1. ordered Cd0.5Zn0.5O (space group I41/amd): PBEsol energy of formation -1.19 eV per atom
2. In3B2AsSb4 (space group R3m): r2SCAN density 5.749 g/cm³, mean distance to the nearest neighbour 2.452 Å, lattice constant a 4.190 Å, lattice constant c 52.89 Å, mean distance from the B site to its 4 nearest neighbours 2.429 Å
3. L12 Ni3Ga: HSE06 net moment 0.31 μB per atom [expt.: Ni3Ga (Pm-3m): saturation moment per atom = 0.029 μB (doped with 0.1 at.% Fe; printed per Fe atom, magnetization)]
4. calcium indium gallium telluride (Ca2In3GaTe8) (space group Pm), +3.6% (010) biaxial strain, out-of-plane dimension fixed: r2SCAN lowest optical phonon at the zone centre (negative if imaginary) 23.00 cm⁻¹
5. strontium hafnium sulfide (Sr2HfS4) (space group I4/mmm): optPBE-vdW elastic constant C13 34.41 GPa, elastic constant C33 117.7 GPa, elastic constant C44 24.01 GPa, Poisson's ratio (Hill average) 0.287, longitudinal speed of sound in a polycrystal 4.882 km/s, transverse speed of sound in a polycrystal 2.669 km/s
6. Cd3Zn2Se3STe (space group Cm), [010] axis strained by +2%, remaining dimensions unchanged: Stillinger-Weber (force field) lowest optical phonon at the zone centre (negative if imaginary) 60.06 cm⁻¹
7. WMoPtNi intermetallic (space group Pmmm): r2SCAN electron-phonon coupling constant λ 0.526, electrons' mean free path at 300 K 5.159 nm
8. LaAu4 intermetallic (space group I4/mmm): mBEEF energy of formation -0.68 eV per atom
9. Hf3C2N (space group I4/mmm): PBEsol density of states within about 0.2 eV of the Fermi level 0.196 states/eV per atom, shear modulus (Hill average) 205.6 GPa, Young's modulus (Hill average) 491.4 GPa, elastic constant C11 530.4 GPa, elastic constant C12 163.4 GPa, elastic constant C13 110.8 GPa
10. Ti2ZrNi intermetallic (space group P4/mmm): PBEsol (remark: without LO-TO splitting) top optical phonon 253 cm⁻¹
11. lithium tin fluoride (Li2SnF6) (space group P-31m): optB88-vdW volume 11.0 Å³ per atom
12. infinite-layer CaCuO2, uniaxial [100] strain of -1%: PBEsol+D3(BJ) density of states within about 0.2 eV of the Fermi level 0.175 states/eV per atom, mean Fermi velocity 6.715 10⁵ m/s
13. GeSe2 (space group P63mc), -4.5% biaxial strain in the (0001) plane: vdW-DF-cx lowest optical phonon at the zone centre (negative if imaginary) 22.35 cm⁻¹
14. Tl2SCl4IBr (space group I4mm), in the unit cell of Cs2SCl4IBr: evGW@r²SCAN computed band gap 3.57 eV
15. copper indium chloride (CuIn2Cl4) (space group C2/m): rVV10 density of states within about 0.2 eV of the Fermi level 0.495 states/eV per atom, shear modulus (Hill average) 6.74 GPa, Young's modulus (Hill average) 18.46 GPa, Poisson's ratio (Hill average) 0.369
16. Al4NP2As (space group Amm2): PET-OMAD-S (machine-learned potential) bulk modulus 89 GPa
17. potassium rubidium niobium oxide (KRb2Nb3O9) (space group P3m1): PBEsol shear modulus (Hill average) 38.81 GPa, Young's modulus (Hill average) 104.6 GPa, highest zone-centre vibration of the computed cell 849.2 cm⁻¹, energy of mixing from KNbO3 and RbNbO3 in the R3m structure 1.676 meV/atom, Poisson's ratio (Hill average) 0.348, longitudinal speed of sound in a polycrystal 5.596 km/s
18. gold gallium selenide (AuGaSe2) (space group C2/m): PBEsol lattice constant a 6.565 Å, lattice constant b 3.791 Å, lattice constant c 7.814 Å, density 7.551 g/cm³, mean distance to the nearest neighbour 2.439 Å, mean distance from Ga to its 6 nearest neighbours 2.576 Å
19. paramontroseite VO2 (space group Pnma), -1.2% biaxial strain in the (010) plane: PBEsol volume 10.2 Å³ per atom [expt.: unstrained VO2 (Pnma): volume = 11.21 Å³/atom (diffraction)]
20. wurtz-kesterite Li2ZnGeSe4: r2SCAN computed band gap 2.29 eV [expt.: band gap = 2.5 eV (monoclinic, approximate value)]
21. lead hafnium oxide (PbHfO3) (space group R3m), biaxial ε_∥ = -2.25%, (0001) plane: PET-OMat-S+D3(BJ) (machine-learned potential) energy relative to the unstrained cell 13.10 meV/atom, mean in-plane stress, positive in tension -6.584 GPa
22. AsSeCl (space group P63mc): LDA (VWN) mean electron mass 0.28 electron masses
23. lutetium gallium telluride (Lu2GaTe) (space group R-3m): r2SCAN resistivity times mean free path, ρλ (in the basal plane) 16.88 10⁻¹⁶ Ω m², resistivity times mean free path, ρλ (along c) 82.37 10⁻¹⁶ Ω m²
24. LiYAuGa (space group F-43m): PBEsol (remark: without LO-TO splitting) top optical phonon 303 cm⁻¹
25. TiO2-II (space group Pbcn), +1.8% shear strain between [001] and [100]: HSE06 computed smallest direct gap 4.255 eV [expt.: unstrained TiO2 (anatase, I41/amd): smallest direct gap = 3.5 eV]
26. calcium iridium carbide (Ca3IrC4) (space group C2/m): HSE06 elastic Debye temperature 347.5 K
27. MoGeO2 (space group C2/m): MS0 (remark: doubtful: it includes the strain energy of another functional's geometry) energy of formation -1.24 eV per atom
28. ZrMo (space group P4/nmm): SOGGA density of states within about 0.2 eV of the Fermi level 0.989 states/eV per atom
29. MgLiAgTiSe4 (space group I-4): vdW-DF volume 27.6 Å³ per atom
30. ordered Hf0.75Zr0.25O2 (space group P2/m): LDA hole mass (harmonic mean over directions) 1.892 m_e
31. MgSc2GeO6 (space group P-3m1), biaxial ε_∥ = +1.6%, (0001) plane: r2SCAN strain normal to the (0001) plane -2.953 %
32. TaNi6Ga (space group P4/mmm): r2SCAN volume 11.5 Å³ per atom